rhombohedral YIn3Se4 in R-3m, no. 166
functional: HSE06 hybrid DFT
calculated minimum vertical gap between the valence and conduction bands: 1.04 eV
calculated band gap including spin-orbit coupling: 0.39 eV

trigonal AcFeIrO6 in P312, no. 149
functional: HSE06 hybrid DFT
calculated bandgap: 1.53 eV

rhombohedral MgNiGa6 in R-3m, no. 166
functional: r2SCAN meta-GGA
mean atoms-in-molecules (AIM) basin volume for Mg: 6.4 Å3
mean atoms-in-molecules (AIM) basin volume for Ni: 15.7 Å3
mean atoms-in-molecules (AIM) basin volume for Ga: 20.0 Å3

CaPaNb2O8 in I-4
functional: r2SCAN meta-GGA
average Ca Bader charge: 1.64 e
average Pa Bader charge: 2.80 e
average Nb Bader charge: 2.77 e
average O Bader charge: -1.25 e

hexagonal InTi4N2S in P-6m2, no. 187
functional: r2SCAN meta-GGA
G: 108 GPa
Young's modulus: 264 GPa
Poisson's ratio: 0.23
density: 5.74 g cm⁻³
modulus of hydrostatic compression: 162 GPa
elastic anisotropy index Aᵁ: 0.04

tetragonal Sr2Ca2Zn in I4/mmm, no. 139
functional: r2SCAN meta-GGA
average volume per atom: 39.9 Å³ per atom

monoclinic YCuSe2 in P2_1/c, no. 14
functional: r2SCAN meta-GGA
effective mass of electrons at an angle of 13° to [101]: 0.24 m₀
electron m* (∥ b): 0.30 m₀
effective mass of electrons at an angle of 17° to [10−1]: 1.2 m₀

orthorhombic Sc3GaS6 in Cmc2_1, no. 36
functional: r²SCAN shifted to the HSE06 gap
static refractive index n(0): 2.65
optical dielectric constant: 7.00
refractive index n (λ = 589 nm): 2.85
long-wavelength refractive-index anisotropy: 0.055
birefringence at a wavelength of 589 nm: 0.069
E_onset (direct absorption, α = 1/μm): 2.82 eV

orthorhombic YAu6Zn6 in Immm, no. 71
functional: r2SCAN meta-GGA
absorption cross section per unit volume of a small sphere in water from 400 to 700 nm: 17 μm²/μm³
absorption cross section per unit volume of a small sphere in water from 700 to 1350 nm: 2.9 μm²/μm³

Mn3Pd4Pt in Cmmm
functional: r²SCAN + spin-orbit coupling
anisotropy constant K: 1.54 MJ/m³
magnetocrystalline anisotropy (MCA): 0.38 meV per magnetic atom
magnetic anisotropy field HK: 9.7 T
magnetic hardness parameter: 3.47
upper bound on (BH)_max: 32 kJ/m³
magnetic polarization J (spin only): 0.40 T

orthorhombic NaO3 in Imm2, no. 44
functional: r2SCAN meta-GGA
band gap pressure coefficient: -15.2 meV/GPa
calculated volume deformation potential of the band gap aV: 0.40 eV
calculated direct band gap deformation potential ∂Eg,dir/∂ln V: 0.25 eV
logarithmic volume derivative of the magnetic moment: 0.14
modulus of hydrostatic compression: 26.5 GPa

tetragonal Ti2Mo2Ni in I4/mmm, no. 139
functional: r2SCAN meta-GGA
absolute value of the nuclear quadrupole coupling constant of molybdenum: 1.18 MHz
highest Mo NQR frequency: 0.353 MHz
electric field gradient Vzz at Ni: -0.63 ×10²¹ V/m²
EFG asymmetry parameter η at the Ni site: 0.00
absolute value of the nuclear quadrupole coupling constant of nickel: 2.49 MHz
highest Ni NQR frequency: 1.24 MHz

tetragonal Ti3Ni4Bi2Sb2 in I-42m, no. 121, antimony-121 Mössbauer spectra
functional: r2SCAN meta-GGA
antimony isomer shift referenced to InSb: 2.37 mm/s
Mössbauer quadrupole coupling of antimony: 2.58 mm/s
electric field gradient Vzz at Sb: -5.88 ×10²¹ V/m²
EFG asymmetry parameter η at the Sb site: 0.69

monoclinic La4SiBiTe2 in P2/m, no. 10
functional: r²SCAN+rVV10
R(450 nm): 34 %
R(550 nm): 34 %
R(633 nm): 31 %
R(650 nm): 31 %

monoclinic HfZr2Ni2Rh2As4 in Pm, no. 6
functional: r2SCAN meta-GGA
nearest-neighbour bond length d(Ni–As): 2.34 Å
nearest-neighbour bond length d(Rh–As): 2.45 Å
nearest-neighbour bond length d(Zr–As): 2.63 Å
nearest-neighbour bond length d(Hf–As): 2.79 Å

tetragonal Sc2AgGa2 in P4/mbm, no. 127
functional: r2SCAN meta-GGA
bare Drude plasma energy: 3.67 eV
lowest bare plasma energy over all polarisations: 3.43 eV
energy of the lowest-lying plasmon: 13.46 eV
Q_LSP (−ε′/ε″) at 633 nm: 0.08
solar absorptance at zero transmittance: 43 %
visible light transmittance of a 10 nm film: 29 %

magnesite (MgCO3)
functional: r2SCAN meta-GGA
single-crystal elastic constant C11: 269 GPa
single-crystal elastic constant C12: 76.4 GPa
single-crystal elastic constant C13: 60.8 GPa
single-crystal elastic constant C33: 160 GPa
single-crystal elastic constant C44: 59.2 GPa
single-crystal elastic constant C14: 20.6 GPa
experiment: C11 = 262 GPa (Brillouin scattering), C12 = 76 GPa (Brillouin scattering), C13 = 59.6 GPa (Brillouin spectroscopy), C33 = 157 GPa (Brillouin scattering), C44 = 54.8 GPa (magnesite, 298 K)

orthorhombic Y2Al3 in Cmce, no. 64
functional: r2SCAN meta-GGA
imaginary part of the interband dielectric function at 0.5 eV: 59
imaginary part of the interband dielectric function at 0.75 eV: 37
imaginary part of the interband dielectric function at 1 eV: 27
imaginary part of the interband dielectric function at 1.25 eV: 22
imaginary part of the interband dielectric function at 1.5 eV: 21
imaginary part of the interband dielectric function at 2 eV: 17

monoclinic C12H6F6N2O in C2/c, no. 15
functional: r²SCAN+rVV10
average C Bader charge: 0.60 e
average H Bader charge: 0.11 e
average O Bader charge: -1.20 e
average N Bader charge: -1.29 e
average F Bader charge: -0.68 e

tetragonal Cu2ScSb2O4Se2 in I4/mmm, no. 139
functional: r²SCAN+rVV10
bulk modulus K: 82 GPa

SmV2O6(IO3) in Pbcm
functional: r²SCAN shifted to the HSE06 gap
remark: 4f levels left out
E_onset (direct absorption, α = 1/μm): 3.94 eV
calculated optical absorption onset relative to Eg: 0.08 eV
E_onset (direct absorption, α = 10/μm): 4.38 eV
absorption coefficient at 589 nm from direct transitions: 0.00 per μm
maximum theoretical PV efficiency for a 0.5-micrometer-thick absorber (direct absorption only): 0.1 %

monoclinic CsRb2AlS3 in C2/m, no. 12
functional: r²SCAN+rVV10
average Cs Bader charge: 0.79 e
average Rb Bader charge: 0.80 e
average Al Bader charge: 2.33 e
average S Bader charge: -1.58 e

K3Er2ScSe6 in C2/m
functional: r²SCAN+rVV10
effective mass of holes in the a direction: 0.47 m₀
effective hole mass parallel to b: 0.47 m₀
effective hole mass along the ab-plane normal: 3.2 m₀

tetragonal CoNi9Pt2 in P4/mmm, no. 123
functional: r2SCAN meta-GGA
product of resistivity and electron mean free path along the least favourable axis: 7.08 ×10⁻¹⁶ Ω m²
current spin polarisation P: 40 %